DFT results

With PET-OMAD-S (machine-learned potential), we obtain for tetragonal beta-Bi2O3 a mean atomic volume of 16.7 A^3/atom. In the lab, Bi2O3 (P-421c) shows a volume of 16.91 Å³/atom (diffraction).
With GW (G₀W₀@r2SCAN), we obtain for Ag4In4Se5S3 (P1) (-2% biaxial strain in the (001) plane) a theoretical VBM–CBM gap of 0.99 eV.
Calculations on HfIrIn5 (P4/mmm) with r2SCAN yield a ρ of 10.33 g/cm³, a mean nearest-neighbour distance of 2.847 angstrom, a unit cell dimension a of 4.583 angstrom, a cell length c of 7.234 angstrom and a mean first-shell distance ⟨R⟩ for the In site of 3.100 angstrom.
Calculations on Zn2Pb3SnS6 (P3m1) with PET-OMAD-S (machine-learned potential) yield a lowest zone-center optical phonon frequency (negative if imaginary) of -98.10 cm^-1.
Calculations on Sr4Ni3PtIn4 (Pm) with MACE-MPA-0 (machine-learned potential) yield a G_Hill of 22.67 GPa, an aggregate Young's modulus Y (VRH) of 58.61 GPa, a νH of 0.293, a longitudinal wave speed cL in a polycrystal of 3.388 km s⁻¹, a S-wave velocity of the polycrystalline material of 1.834 km s⁻¹ and a Debye characteristic temperature from elastic data of 210.5 K.
With r2SCAN+D3(BJ), we obtain for Mg2Al2Se3Te2 (P-3m1) a mean atomic volume of 25.8 A^3/atom.
With LDA, we obtain for Hf2NbS3Te3 (P3m1) a mean density of states in a window of roughly ±0.2 eV centred on EF of 0.501 states/eV per atom.
Calculations on Zn3MnO4 (Pmmm) with PBEsol yield a ΔHf of -1.31 eV atom⁻¹.
Calculations on Zr3TiSe8 (Cmmm) (+3% uniaxial strain along [010]) with GFN1-xTB (tight binding) yield a mean atomic volume of 24.8 A^3/atom.
With r2SCAN, we obtain for NbCrMo2C2N2 (P-3m1) a mean atomic volume of 10.0 A^3/atom.
With LDA, we obtain for SnGaSiN3 (Cc) a ΔHf of -0.64 eV atom⁻¹.
Calculations on AlCu5 (P2/m) with SevenNet-l3i5 (machine-learned potential) yield a mean atomic volume of 12.3 A^3/atom.
Calculations on MoO2 (Pa-3) with MACE-MPA-0 (machine-learned potential) yield a longitudinal wave speed cL in a polycrystal of 7.643 km s⁻¹, a S-wave velocity of the polycrystalline material of 3.766 km s⁻¹ and a Debye characteristic temperature from elastic data of 560.5 K.
With PBEsol, we obtain for MgZrGa6 (C2/m) (C2/m order) a mean density of states in a window of roughly ±0.4 eV centred on EF of 0.378 states/eV per atom and an energy relative to the ordered P4/mmm structure of -0.903 meV/atom.
Calculations on PtCu3Al (Imm2) (+3.38% shear strain between [001] and [100]) with r2SCAN yield a mean nearest-neighbour distance of 2.513 angstrom, a minimum distance from Al to its nearest neighbors of 2.552 angstrom and a longest center-to-vertex distance in the Al coordination polyhedron of 2.875 angstrom.
With PBEsol, we obtain for BaRuN3 (Cmcm) a mean atomic volume of 15.7 A^3/atom.
With rVV10, we obtain for C4H5Br3O3 (P-1) (at 6 GPa) a mean atomic volume of 10.8 A^3/atom.
Calculations on H8Fe3P2O12 (P21/c) with r2SCAN yield a theoretical VBM–CBM gap of 1.15 eV.
With r2SCAN+D3(BJ), we obtain for C8H6N2S6 (P21/c) (at 1 GPa) a direction-averaged hole mass mh (harmonic mean) of 0.961 mₑ.
With HSE06, we obtain for NiWAs2 (P63/mmc) a mean atomic volume of 15.0 A^3/atom.
With r2SCAN, we obtain for HfZrO4 (Cmmm) a mean atomic volume of 12.6 A^3/atom.
With LDA (VWN), we obtain for GeSb4STe6 (P-3m1) (remark: doubtful: the gap is so narrow that the bands may be inverted) a direction-averaged hole mass mh (harmonic mean) of 0.106 mₑ.
Calculations on KCrF2Cl2 (P4/mmm) with r2SCAN (remark: not the ground state) yield a mean atomic volume of 19.8 A^3/atom.
With r2SCAN, we obtain for Ru5Ir (P4/mmm) a ρ of 14.07 g/cm³, a mean nearest-neighbour distance of 2.676 angstrom, a unit cell dimension a of 2.686 angstrom, a cell length c of 11.41 angstrom and an average Ru-site bond length (12 nearest neighbors) of 2.685 angstrom.